DFT results

| Compound | Symmetry | System | Functional | Remark | Result | experiment |
|---|---|---|---|---|---|---|
| FeCo3(001) surface | #15 | 8.1 Å film | DFT-PBEsol | - | surface energy 2.52 J/m² | - |
| Al2PAs | #8 | Cd dopant on an Al site (Cd(Al)) (site 5 of 6), 8.33% Cd | DFT-r2SCAN | - | a-axis lattice constant 17.48 Å; length of lattice vector b 3.914 Å; lattice constant c 7.927 Å; mean distance between the dopant and its 4 nearest neighbours 2.578 Å; relative change in mean atomic volume 1.609 % | - |
| ScTiN2 | #123 | - | PET-OMat-S (machine-learned potential) | - | largest normal-mode wavenumber at the simulation cell's Brillouin-zone center 579.9 1/cm; energy relative to the composition-weighted average of ScN and TiN in their Fm-3m forms 31.28 meV/atom | - |
| GaAlPSb | #160 | - | DFT-PBE | doubtful: it includes the strain energy of another functional's geometry | formation enthalpy -0.13 eV per atom | - |
| InGaN2 | #115 | - | DFT-PBEsol | doubtful: it includes the strain energy of another functional's geometry | energy relative to the composition-weighted average of InN and GaN in their F-43m forms 46.06 meV/atom | - |
| HfZrS4 | P-3m1 | - | PBE+D3(BJ) | - | calculated energy gap 0.72 eV | - |
| Ni2ZnCu(110) surface | #225 | 4.0 Å film | DFT-PBE | - | work function 4.72 eV | - |
| In2AlAs2Sb | #44 | - | SevenNet-0 (machine-learned potential) | - | Voigt–Reuss–Hill shear modulus 17.42 GPa; E_VRH 46.43 GPa; polycrystalline Poisson's ratio ν (Hill average) 0.332; Vickers hardness (empirical model) 2.631 GPa; longitudinal wave velocity of the polycrystalline aggregate 3.749 km/s; isotropic aggregate V_S 1.879 km/s | - |
| rutile VO2 | P42/mnm | (100) surface, 4.5 Å film | DFT-PBEsol | - | DOS within ~0.2 eV of E_F 0.391 states/eV per atom; spin polarization P close to the Fermi level 97.07 %; max. atomic spin moment m_s 0.757 μ_B | - |
| Ru2Cl3Br3 | Pm | neutral Cl vacancy (site 4 of 6), 32-atom cell, from the pure elements | PET-MAD-S 1.6 (machine-learned potential) | doubtful: it includes the strain energy of another functional's geometry | E_f 2.57 eV | - |
| SnSSe | #156 | Cl dopant on a S site (Cl(S)) (site 1 of 2), 1 in 8 | PBE+D3(BJ) | - | a-axis lattice constant 3.775 Å; lattice constant c 11.84 Å; mean distance between the dopant and its 3 nearest neighbours 2.783 Å; relative change in mean atomic volume 1.142 % | - |
| rutile CrO2(001) surface | - | 5.8 Å film | WC | - | net spin moment 0.67 μB per atom | - |
| Ga5P4As | Cm | Ge substituting for Ga (site 2 of 5), 1 in 15 | DFT-PBEsol | - | ΔE_sub 1.60 eV | - |
| Sn2Ge2Se2STe | #6 | - | rev-vdW-DF2 | - | mean separation ⟨d⟩ between selenium and its 3 closest neighbors 2.715 Å; mean separation ⟨d⟩ between sulfur and its 3 closest neighbors 2.580 Å | - |
| dhcp Al | - | - | DFT (LDA) | - | V/N 15.7 Å³/atom | Al (Fm-3m): volume = 16.60 Å³/atom (diffraction) |
| beta-Ga2O3 | C2/m | neutral O vacancy (site 2 of 3), 30-atom cell | DFT-PBEsol | - | calculated maximum gap around the Fermi energy 1.954 eV; calculated E_LUMO − E_HOMO 1.954 eV | undoped Ga2O3 (C2/m): band gap = 4.8 eV |
| ScAl2N3 | #186 | Si dopant on a Sc site (Si(Sc)), 1 in 6 | DFT-PBEsol | doubtful: the moment doesn't fit the electron count, so bands are partly filled on this k-mesh | calculated maximum gap around the Fermi energy 3.140 eV; calculated E_LUMO − E_HOMO 0.000 eV | - |
| W3MoSe8 | #187 | neutral missing W atom (V(W)) (site 1 of 2), 36-atom cell, from the pure elements | MACE-MPA-0 (machine-learned potential) | doubtful: it includes the strain energy of another functional's geometry | E_f 2.84 eV | - |
| In5Sb4Bi | #160 | - | SevenNet-l3i5 (machine-learned potential) | - | bulk elastic modulus 39 GPa | - |
| rock-salt InP(001) surface | - | 11.1 Å film | DFT (LDA) | doubtful: it includes the strain energy of another functional's geometry | surface energy 0.54 J/m² | InP (F-43m): surface energy = 0.86 J/m² ((110) face, fracture surface energy) |
| LiMg14Sn | #38 | neutral antisite Li on the Mg sublattice (Li(Mg)) (site 7 of 7), 32-atom cell, from the pure elements | PET-MAD-S 1.6 (machine-learned potential) | - | E_f -0.07 eV | - |
| rutile WO2(100) surface | #136 | 7.5 Å film | PET-OMAD-S (machine-learned potential) | - | surface energy 1.67 J/m² | - |
| Hf2SiGeO8 | #2 | - | MACE-MPA-0+D3(BJ) (machine-learned potential) | - | Voigt–Reuss–Hill shear modulus 115.3 GPa; E_VRH 293.4 GPa; largest normal-mode wavenumber at the simulation cell's Brillouin-zone center 818.9 1/cm; energy relative to the composition-weighted average of Hf3GeO8 and Si3GeO8 in their C2/m forms 55.71 meV/atom; polycrystalline Poisson's ratio ν (Hill average) 0.273; longitudinal wave velocity of the polycrystalline aggregate 6.879 km/s | - |
| NbPtSSe3 | P3m1 | neutral Nb vacancy, 24-atom cell | PBE+D3(BJ) | - | DOS within ~0.4 eV of E_F 0.364 states/eV per atom | - |
| φ-AgIn2(101) surface | - | 11.2 Å film | DFT-PBE | doubtful | DOS within ~0.2 eV of E_F 0.373 states/eV per atom | - |
| Ag4SeSO8 | #22 | - | DFT-r2SCAN | - | V/N 14.2 Å³/atom | - |
| BSb | #42 | two-dimensional structure, 1 layer | rev-vdW-DF2 | - | E_vac − E_VBM 4.68 eV | - |
| HfO2 | Pca21 | (100) surface, 10.4 Å film | DFT-r2SCAN | - | calculated direct band gap 4.668 eV | bulk HfO2 (phase not stated): smallest direct gap = 5.9 eV |
| Hf2TiS6 | #12 | two-dimensional structure, 2 layers | PBE+D3(BJ) | - | cleaving energy 0.44 J/m² | - |
| C15 KBi2 | - | neutral missing Bi atom (V(Bi)), 24-atom cell, Bi-rich | DFT-r2SCAN | doubtful: the k-mesh, or the interpolation on it, may be too coarse | E_f 0.84 eV | - |
| ZrCuSi2 | P4/nmm | - | AM05 | doubtful: it includes the strain energy of another functional's geometry | formation enthalpy -0.63 eV per atom | - |
| GaAlNAs(11-20) surface | #156 | 7.2 Å film | DFT-PBEsol | - | E_vac − E_VBM 5.06 eV | - |